[r2SCAN+D3(BJ)] AlSe (aluminum monoselenide) (C2/m): mass density = 3.358 g/cm³, mean nearest-neighbour distance = 2.449 Å, lattice constant a = 10.13 Å, cell parameter along the b axis = 3.752 Å, unit cell dimension c = 5.731 Å, conventional-cell β = 105.8 °
[DFT-PBE] CaTiCl5 (C2/c): atomic volume = 25.5 Å³ per atom
[DFT-PBE] InBSb2 (P3m1), at 3 GPa: atomic volume = 25.0 Å³ per atom
[PET-OMAD-S (machine-learned potential)] zinc-blende cuprous bromide, +1% biaxial strain in the (001) plane: atomic volume = 21.9 Å³ per atom [expt.: unstrained CuBr (F-43m): volume = 23.09 Å³/atom (diffraction)]
[DFT-r2SCAN] Bi5SbSeTe8, isolated sheet: computed minimum vertical band gap = 1.320 eV
[DFT-PBE] Pb2TiZrO6 (P4/mmm): reciprocal of the direction-averaged inverse hole effective mass = 0.463 m0
[DFT-PBEsol] ordered Hf0.5Zr0.5O2 (P2_1/m), -1.5% biaxial strain in the (010) plane: me* = 0.82 m0
[r2SCANh] LuSc3Ga2Al2O12 (R3), +2.4% uniaxial strain along [0001] (remark: doubtful: it includes the strain energy of another functional's geometry): strain-induced change in total energy = 10.06 meV/atom
[MACE-MPA-0 (machine-learned potential)] LaRhGe3 (I4mm), -1.5% biaxial strain in the (110) plane: strain-induced change in total energy = 4.582 meV/atom, mean in-plane stress (negative in compression) = -2.442 GPa
[DFT-PBE] SbVC2, sheet, +2.4% biaxial strain in its plane (remark: doubtful): electron affinity = 5.15 eV
[PET-MAD-S 1.6 (machine-learned potential)] Heusler TaRu2Al (Fm-3m): Hill shear modulus = 120.5 GPa, E_VRH = 305.3 GPa, elastic stiffness c11 = 404.8 GPa, elastic stiffness c12 = 124.9 GPa, elastic stiffness c44 = 109.0 GPa, ν (Hill average) = 0.267
[PET-OMat-S (machine-learned potential)] TiVO4 (Pmn21): energy relative to the Cm phase = 16.43 meV/atom